Computed values

orthorhombic FeCuSeTe [Pmm2] by DFT-LDA => volume per atom 20 Å³/atom
orthorhombic hafnium germanate [Pmmn] by DFT-LDA (remark: doubtful: it includes the strain energy of another functional's geometry) => enthalpy of formation -2.6 eV/atom
orthorhombic Ti₂SiGe₃ [C222], +2% isotropic strain within the (001) plane by DFT (PBEsol) => volume per atom 16 Å³/atom
GeSi2 [Imma], at 3 GPa by DFT-LDA => volume per atom 20 Å³/atom
tetragonal In₂PAs [P4̄m2], +3% uniaxial deformation along [100] by DFT (PBE) => volume per atom 28 Å³/atom
hexagonal In₂CdSiO₆ [P6̄m2] by r²SCAN+D3(BJ) => enthalpy of formation -1.7 eV/atom
cubic AlInSb₂ [F4̄3m] by DFT (PBEsol) => crystallographic density Dx 5.019 g/cm³, average distance from each atom to its closest neighbor 2.715 Å, a 12.68 Å
Na3As [P63/mmc] by PET-OMat-S (machine-learned potential) => volume per atom 25 Å³/atom [measured: volume 25.17 Å³/atom (diffraction)]
3C-carborundum, +1% isotropic strain within the (001) plane by GFN1-xTB (tight binding) (remark: without LO-TO splitting) => top zone-centre optical mode 676 cm-1 [measured: unstrained SiC (3C (zinc blende), F-43m): highest zone-centre phonon 797.5 cm⁻¹ (292 K, FTIR reflectance)]
tetragonal SnCu₂MgTe₄ [I4̄], cell parameters taken from MgCu₂GeTe₄ by DFT (PBEsol) => average distance from each atom to its closest neighbor 2.569 Å, mean bond length between the Sn site and its 4 nearest neighbours 2.776 Å
BaHfTi2O7 [Imma], at 12 GPa by r2SCAN meta-GGA => a 6.774 Å, lattice parameter b 7.260 Å, c-axis lattice parameter 10.38 Å, crystallographic density Dx 6.811 g/cm³, average distance from each atom to its closest neighbor 1.983 Å, shortest Ti nearest-neighbour distance 1.816 Å
PdNi3Ge4 [Pm], +3% uniaxial strain along [010] by DFT (PBE) => maximum first-shell bond length around nickel 2.903 Å, mean lateral strain ε_lat -1.139 %
tetragonal Cd₂Ni₃Co₃C₂ [P4mm], +1.5% isotropic strain within the (110) plane by DFT (PBE) => magnetization M 0.1 μB per atom
cubic MoAl₂ [Fm3̄m] by EAM (force field) (remark: doubtful: the cell is unstable against strain in DFT) => C11 24.64 GPa, C12 54.00 GPa, C44 -29.84 GPa
cubic TlScCs₂Cl₆ [Fm3̄m] by MACE-MPA-0 (machine-learned potential) => volume per atom 35 Å³/atom
SiGe [Pmma], +1.2% uniaxial strain along [001] by DFT (PBEsol) => volume per atom 22 Å³/atom
Al3NSb2 [I-4m2] by SevenNet-l3i5 (machine-learned potential) (remark: doubtful: it relaxed to a cell whose proportions differ from the given one's by over 8%) => enthalpy of formation -0.2 eV/atom
hexagonal Ni₈SiGe₃ [P6̄m2] by DFT (PBE) => a 4.001 Å, c-axis lattice parameter 10.15 Å, crystallographic density Dx 8.442 g/cm³, average distance from each atom to its closest neighbor 2.377 Å, shortest Ni nearest-neighbour distance 2.310 Å, maximum first-shell bond length around nickel 2.680 Å
orthorhombic ZrBaGe₂ [Pmn2₁], uniaxial [010] strain of +2%, laterally clamped by rSCAN => calculated electronic band gap 0.0 eV
rutile germanium oxide [P4₂/mnm], +0.5% isotropic strain within the (001) plane by GW (G0W0 from PBE) => calculated direct band gap 3.564 eV [measured: unstrained GeO2 (rutile, P42/mnm): band gap 4.68 eV]
AuCu3-type In₃Y [Pm3̄m] by PET-OMAD-S (machine-learned potential) => aggregate compressional wave velocity VP 3.623 km/s, transverse elastic wave velocity in the polycrystal 1.980 km/s, θD^el 228.7 K
tetragonal GaInS₂ [P4/mmm] by r2SCAN meta-GGA => density of states N(E) averaged over approximately EF ± 0.2 eV 0.343 states/eV per atom
orthorhombic SnGe₅ [Imm2] by GFN1-xTB (tight binding) => volume per atom 25 Å³/atom
rhombohedral Cd₂STe [R3m], +1% uniaxial deformation along [11̄00] by Stillinger-Weber (force field) => strain energy Es 0.586 meV/atom, tension-positive uniaxial stress 0.649 GPa
Li2SrTa2O7 [I4/mmm], -1.5% uniaxial strain along [001] by HSE06@PBE => calculated direct band gap 4.438 eV [measured: Li2SrTa2O7 (Cmcm): optical gap 3.9 eV (roughly, at an unstated temperature, by diffuse reflectance, on a powder)]
orthorhombic iron orthoniobate [Cmmm], +2% isotropic strain within the (001) plane by CHGNet 0.3.0 (machine-learned potential) (remark: not the ground state) => strain energy Es 7.643 meV/atom, average in-plane stress (tensile positive) 5.209 GPa
triclinic copper(II) metavanadate [P1̄], (010) plane strained biaxially by +1.5%, remaining dimensions unchanged by DFT (PBE) => maximum atom-resolved spin moment 0.678 μB [measured: unstrained CuV2O6 (triclinic, P-1): ordered moment 0.72 μB (for Cu, 0 K, powder neutron diffraction with NMR extrapolation)]
hexagonal PtMnP [P6̄2m] by DFT (PBE) => crystallographic density Dx 10.86 g/cm³, average distance from each atom to its closest neighbor 2.375 Å, a 6.320 Å, c-axis lattice parameter 3.728 Å, mean bond length between the Pt site and its 4 nearest neighbours 2.431 Å
cubic ZrHfSrBaO₆ [F4̄3m], +1% isotropic strain within the (001) plane by DFT (PBE) => strain energy Es 2.870 meV/atom, average in-plane stress (tensile positive) 3.341 GPa
monoclinic Ir₂B₃ [C2/m], +1.5% uniaxial deformation along [001] by RPBE => density of states N(E) averaged over approximately EF ± 0.2 eV 0.312 states/eV per atom
hexagonal disodium tetrasulfide [P6₃/mmc] by PBE+D3(BJ) => volume per atom 19 Å³/atom [measured: NaS2 (I-42d): volume 22.62 Å³/atom (diffraction)]
Hf2Ta2NbC5 [R-3m], -1% biaxial strain in the (0001) plane by DFT (PBE) => volume per atom 11 Å³/atom